Benchmark for Nd2W3O12 (C2/c)

Density
- calculated, r²SCAN: 6.91 g/cm³
- calculated, HSE06: 6.85 g/cm³
- measured: 7030 kg/m³, or 7.03 g/cm³

Volume
- calculated, r²SCAN: 14.58 Å³/atom
- calculated, HSE06: 14.72 Å³/atom
- measured: 14.36 Å³/atom (293 K, diffraction)

Formation energy
- calculated, r²SCAN: -2.842 eV/atom
- calculated, HSE06: -2.659 eV/atom
- measured: -4580.6 kJ/mol, or -2.7926 eV/atom (formation enthalpy)